DFT results

TiCoGe in P-62m
functional: r2SCAN
remark: doubtful: it relaxed to a cell whose proportions differ from the given one's by over 8%
formation energy per atom: -0.57 eV atom⁻¹

full-Heusler AlFeCo₂, under biaxial strain of +1.6% in the (110) plane
functional: HSE06
density of electronic states g(E) within roughly 0.2 eV on either side of the Fermi level: 0.300 states/eV per atom
spin polarization near the Fermi level: -8.21 %
largest local magnetic moment (spin contribution): 3.167 μ_B
experimental value: CoFe0.5Al0.5 (Pm-3m): ordered moment = 2.68 μB (film, 10 nm, for Fe, 300 K, XMCD sum rules)

Cs2PdSe2 in Immm
functional: PBEsol
average volume per atom: 31.2 Å^3/atom

O1-nickel dioxide, initial space group C2/m
functional: r2SCAN
remark: doubtful: it includes the strain energy of another functional's geometry
formation energy per atom: -0.85 eV atom⁻¹

PWO in I4₁/amd
functional: HSE06
calculated VBM–CBM gap: 4.88 eV
experimental value: PbWO4 (I41/a): optical gap = 4.2 eV (room-temperature reflectance maximum)

Ti₂S in P6₃/mmc
functional: WC
calculated VBM–CBM gap: 0.00 eV
experimental value: Ti2S (Pnnm): band gap = 0 eV (metallic, no gap)

Cd₃S₂Se in P4̄m2
functional: r2SCAN
formation energy per atom: -0.78 eV atom⁻¹

magnesium metagermanate ilmenite
functional: r2SCAN
hole conductivity effective mass (directional harmonic mean): 1.936 mₑ

C₆H₈Cl₂N₂Pd in P2/c, under biaxial strain of +1% in the (010) plane
functional: B3LYP
calculated VBM–CBM gap: 3.30 eV

AgSn2Se3 in Immm, +2% biaxial strain in the (001) plane
functional: PBEsol
density of electronic states g(E) within roughly 0.2 eV on either side of the Fermi level: 0.360 states/eV per atom
strain energy: 5.498 meV per atom
mean in-plane stress σ_∥ (positive = tensile): 1.907 GPa

InSc₄YN₆ in P2/m, using the YSc₄GaN₆ cell parameters
functional: HSE06
calculated VBM–CBM gap: 1.51 eV

ordered ZnS₀.₅Te₀.₅ in R3m
functional: PBEsol
average volume per atom: 23.5 Å^3/atom

AlMoNbC in P3̄m1
functional: PBEsol
K_0: 198 GPa

Cu₂Ag₂Ni₃ in C2/m
functional: PBEsol
average volume per atom: 12.5 Å^3/atom

Cu₂CeLa₃O₈ in Amm2, pressure: 4 GPa
functional: HSE06
calculated VBM–CBM gap: 0.00 eV

AlCdPd₂Sr in I4̄m2
functional: TM
average volume per atom: 21.2 Å^3/atom

Cu3Sc3SiSe8 in P-4
functional: r2SCAN
formation energy per atom: -1.01 eV atom⁻¹

Ni₄Zr₃ in I4/mmm
functional: MACE-MPA-0 (machine-learned potential)
remark: without LO-TO splitting
highest Γ-point phonon frequency: 178 cm-1

AgMoCl₆ in R3̄, -1% axial strain in the [11̄00] direction
functional: HSE06
net magnetic moment μ: 0.12 Bohr magnetons per atom

Nb₄TaHfB₈ in C2/m, under biaxial strain of +2.25% in the (001) plane
functional: PET-MAD-S 1.6 (machine-learned potential)
strain energy: 18.08 meV per atom
mean in-plane stress σ_∥ (positive = tensile): 11.84 GPa

Ag₃Cr in Pm3̄m
functional: PET-OMat-S (machine-learned potential)
speed of sound (longitudinal, polycrystalline): 3.663 km s⁻¹
transverse sound velocity v_t of the polycrystalline aggregate: 1.819 km s⁻¹
θ_D from elastic constants: 233.8 K

W2RuNi2Si4 in P3m1
functional: r²SCAN+rVV10
formation energy per atom: -0.07 eV atom⁻¹

W3TiSe8 in P-6m2
functional: r²SCAN+D3(BJ)
formation energy per atom: -0.74 eV atom⁻¹

Pd₆ReMg in I4mm
functional: PET-OMat-S (machine-learned potential)
average volume per atom: 15.3 Å^3/atom